Computed values

At the GGA-PBE level, PdI5Cl [Ima2] shows a density of 1.45 g/cm^3 and an atomization energy per atom of 1.82 eV per atom. According to r2SCAN meta-GGA, Gd3Ru2Si3 [Cmcm] has a density of 8.01 g/cm^3, a signed distance to the hull of all other phases (positive above) of 18 meV per atom, an atomization energy per atom of 5.67 eV per atom and a density of states at the Fermi level of 0.33 per eV per atom. At the HSE06 hybrid DFT level, K2Se4Zn3 [C222] shows a theoretical smallest valence-to-conduction band separation at the same k-point of 2.74 eV and a density of 4.17 g/cm^3. In experiments on K2Se4Zn3 (P2/c), the band gap is 3.0 eV (powder, diffuse reflectance). According to r²SCAN+rVV10, ILuRh [P-3m1] has a density of 8.09 g/cm^3, a signed distance to the hull of all other phases (positive above) of 97 meV per atom, an atomization energy per atom of 5.03 eV per atom and a density of states at the Fermi level of 0.16 per eV per atom. According to r2SCAN meta-GGA, B20 AlPt has a density of 12.70 g/cm^3, a signed distance to the hull of all other phases (positive above) of -82 meV per atom, an atomization energy per atom of 5.75 eV per atom and a density of states at the Fermi level of 0.14 per eV per atom. In experiments on AlPt (P213), the density is 12.8 g/cm³ (X-ray). According to a test of r²SCAN+U+rVV10's magnetic order (no splitting calculated), Br4LiV [P2_1/c] has a mean altermagnetic spin-splitting energy calculated with the HSE06 hybrid functional of 0.000 eV. At the r²SCAN+D4 level, C2Cl3NS2 [P-1] shows a mean atomic volume of 21 Å3/atom. Measurements on C2Cl3NS2 (P212121) find a volume of 20.88 Å³/atom (173 K, diffraction). At the r2SCAN meta-GGA level, BeP2O6 [C2] shows a ΔE_f of -2.5 eV per atom. According to r²SCAN+D4, AsO2F [P-1] has a density of 3.93 g/cm^3 and a signed distance to the hull of all other phases (positive above) of -27 meV per atom. At the r2SCAN meta-GGA level, HfNiOs2 [P4/mmm] shows a magnetic moment per atom of 0.0 μB/atom. At the GGA-PBE level, K4MnPbTe4 [I-4] shows a largest atom-resolved magnetic moment of 4.25 Bohr magnetons, a J_s of 0.00 T and an energy by which FM order is favored over the best competing order of -13 meV per magnetic atom. According to PBE0, Lu2O4Sr [Cmcm] has a PBE0 band gap of 5.44 eV. According to r²SCAN+D4, F3P [Pnma] has a lattice energy of 25.5 kJ/mol. At the r2SCAN meta-GGA level, low-cristobalite AlO4P [C222_1] shows a mean atomic volume of 15 Å3/atom. Experimentally, AlO4P (P3121) has a volume of 12.86 Å³/atom (diffraction). At the DD-r²SCANH with spin-orbit coupling level, TlBiF4 [P4/mmm] shows an energy by which the lowest direct gap exceeds the band gap with the DD-r2SCANH functional of 0.56 eV. According to GGA-PBE, GaSnTa6 [Pm-3] has a mean atomic volume of 18 Å3/atom. At the r²SCAN+rVV10 level, Ag2HfSe4Tl2 [P4_2/nnm] shows a mean atomic volume of 28 Å3/atom. At the r2SCAN meta-GGA level, EuLiOSe [P4/nmm] shows a ΔE_f of -2.3 eV per atom. According to r²SCAN with spin-orbit coupling, chalcopyrite Sb2SiZn has a r2SCAN valence-band split-off energy of 0.618 eV, a valence-band-edge spin splitting calculated with r²SCAN of 5 meV, an α_R (VBM, r2SCAN) of 0.33 eV Å, a fraction of the valence-band-edge spin texture along a single axis (r2SCAN) of 50 % and an overall single-axis fraction of the VBM spin texture (r2SCAN) of 50 %. At the r²SCAN+U level, rutile O2Ti [P4_2/mnm] shows a density of 4.23 g/cm^3. As measured, O2Ti (P42/mnm) has a density of 4.26 g/cm³ (rutile, specific gravity). According to GGA-PBE, B2F7Na [C2] has a shear modulus of 3 GPa and a Young's modulus of 8 GPa. At the r2SCAN meta-GGA level, Th(AsO4)Cl [P4/nmm] shows a ΔE_f of -2.5 eV per atom. At the G0W0 with spin-orbit coupling level, ITe2Tl5 [I4/mcm] shows a theoretical band gap E_g of 0.8 eV. At the r²SCAN+rVV10 level, TlAs [C2/m] shows a density of 8.52 g/cm^3, a signed distance to the hull of all other phases (positive above) of 21 meV per atom, an atomization energy per atom of 2.71 eV per atom and a density of states at the Fermi level of 0.28 per eV per atom.